First-principles data

B3PW91 run on ordered HgS0.5Se0.5 (space group P3m1, no. 156), -2.4% (0001) biaxial strain finished: calculated E_g = 0.42 eV
GGA-PBE run on ZnAl (space group Cm), +1% biaxial strain in the (001) plane finished: lattice constant a = 9.471 Å, b lattice parameter = 2.861 Å, c lattice constant = 7.938 Å, mass per unit volume = 4.790 g cm⁻³, mean nearest-neighbour distance = 2.775 Å, shortest Zn–X distance (X in the first shell) = 2.768 Å
GGA-PBE run on RuCo (space group C2/m, no. 12) finished: lattice constant a = 9.379 Å, b lattice parameter = 2.647 Å, c lattice constant = 4.471 Å, mass per unit volume = 10.83 g cm⁻³, mean nearest-neighbour distance = 2.539 Å, angle between the a and c axes of the conventional cell = 117.8 degrees
r²SCAN run on CaCdBiF (space group P4/nmm, no. 129) finished: lattice constant a = 4.384 Å, c lattice constant = 9.478 Å, mass per unit volume = 6.936 g cm⁻³, mean nearest-neighbour distance = 2.711 Å
mBJ run on ordered InGa0.5Al0.5O3 (space group P-6m2, no. 187) (remark: doubtful) finished: direction-averaged hole mass m_h (harmonic mean) = 2.586 m_e
GW (G0W0 from PBE) run on rock-salt AlN finished: calculated lowest direct bandgap = 7.176 eV [observed: AlN (F-43m): smallest direct gap = 5.93 eV (film, spectroscopic ellipsometry)]
r²SCAN run on Nb2O5 (space group Cmmm, no. 65) finished: calculated E_g = 1.93 eV [observed: Nb2O5 (phase not stated): band gap = 3.4 eV (n-type)]
GGA-PBE run on Be3ZnO4 (space group Amm2, no. 38), [010] axis strained uniaxially by +1.5% finished: electron effective mass m* = 0.46 m_e
MACE-MPA-0 (machine-learned potential) run on ordered Hg0.5Zn0.5Se0.5Te0.5 (space group R3m, no. 160) (remark: without LO-TO splitting) finished: highest phonon wavenumber at q = 0 (without LO–TO splitting) = 119 cm^-1
GGA-PBEsol run on LiNbO3 (space group C2/m, no. 12), [100] axis strained uniaxially by -1.6% finished: electron effective mass m* = 1.31 m_e
GGA-PBEsol run on Cu4O2SeS (space group P2, no. 3), -2.25% (001) biaxial strain finished: calculated E_g = 0.00 eV
PBEsol+D3(BJ) run on AlSb (space group I-4m2, no. 119) finished: mean density of states in a window of roughly ±0.2 eV centred on E_F = 0.373 states/eV per atom, ⟨v_F⟩ = 11.94 10⁵ m/s, relative energy vs. the sphalerite-type polymorph = 84.81 meV atom⁻¹
PW91 run on rock-salt HfN (space group Fm-3m) finished: atomic volume = 11.7 Å³ per atom [observed: volume = 11.53 Å³/atom (diffraction)]
GGA-PBE run on Mo7CrN8 (space group Cm, no. 8), -1.5% (001) biaxial strain finished: first-shell Cr bond distance (max.) = 2.185 Å, perpendicular strain ε_⊥ along the (001) normal = 0.953 %
GGA-PBE run on HfNb3Si3Ge (space group Pm), +1% uniaxial strain along [010], other dimensions held finished: calculated E_g = 0.00 eV
r²SCAN run on TiSiN2O (space group P21, no. 4) (remark: doubtful) finished: electron effective mass m* = 4.09 m_e
HSE run on Zn5Hg2SeTe6 (space group Imm2), on the lattice of Cd5Hg2SeTe6 finished: calculated E_g = 0.74 eV
GGA-PBE run on W3TlO9 (space group P6mm, no. 183) finished: calculated E_g = 0.00 eV
GGA-PBEsol run on β-HGaO2 (space group Pmn21, no. 31), -1% (001) biaxial strain finished: atomic volume = 7.7 Å³ per atom [observed: unstrained HGaO2 (Pnma): volume = 8.19 Å³/atom (diffraction)]
DFT-LDA run on NaNO3 (space group R32, no. 155) finished: atomic volume = 11.8 Å³ per atom [observed: NaNO3 (R-3c): volume = 12.50 Å³/atom (diffraction)]
PET-OMAD-S+D3(BJ) (machine-learned potential) run on SrMg2Bi2 (space group P-3m1, no. 164), [11-20] axis strained uniaxially by -1.2% finished: atomic volume = 29.5 Å³ per atom
r²SCAN run on WS3 (space group P4/ncc) (remark: doubtful: it includes the strain energy of another functional's geometry) finished: ΔH_f = -0.38 eV/atom
GGA-PBE run on LiOsCa2O6 (space group Fm-3m, no. 225), 12 GPa finished: mean density of states in a window of roughly ±0.2 eV centred on E_F = 0.374 states/eV per atom
GFN1-xTB (tight binding) run on anatase (TiO2), [110]–[001] shear strain: +1.5% finished: strain-induced change in total energy = 0.260 meV atom⁻¹, τ = 0.582 GPa
Stillinger-Weber (force field) run on CdZn3Se3Te (space group Cm) finished: atomic volume = 25.3 Å³ per atom
PBE+D3 run on antiperovskite Ca3NBi finished: wavenumber of the lowest-lying optical phonon at the Brillouin zone centre (negative if imaginary) = 95.74 cm^-1
GGA-PBE run on HfSiC2 (space group P63mc, no. 186) finished: atomic volume = 13.3 Å³ per atom
PET-OMat-S (machine-learned potential) run on IrNiGe (space group Pmn21, no. 31) finished: VRH shear modulus G = 50.25 GPa, Hill-averaged Young's modulus = 138.9 GPa, ν_VRH = 0.383, aggregate compressional wave velocity V_P = 4.466 km/s, polycrystalline transverse sound velocity = 1.948 km/s, elastic-constant Debye temperature T_D = 274.9 K
GGA-PBE run on VMoO5 (space group Amm2, no. 38) finished: net magnetization = 0.09 Bohr magnetons per atom
PET-MAD-S 1.6 (machine-learned potential) run on Ta5NbC6 (space group P-3m1, no. 164) (remark: without LO-TO splitting) finished: highest phonon wavenumber at q = 0 (without LO–TO splitting) = 624 cm^-1
AM05 run on CrSi2 (space group Fm-3m, no. 225) (remark: doubtful: it includes the strain energy of another functional's geometry) finished: ΔH_f = 0.15 eV/atom [observed: CrSi2 (hexagonal, P6222): formation enthalpy = -100.5 kJ/mol (298 K)]
GGA-PBEsol run on LiZnAlF6 (space group P312, no. 149) finished: direction-averaged hole mass m_h (harmonic mean) = 1.950 m_e, VRH shear modulus G = 47.51 GPa, Hill-averaged Young's modulus = 122.4 GPa, C11 = 160.5 GPa, C13 = 67.67 GPa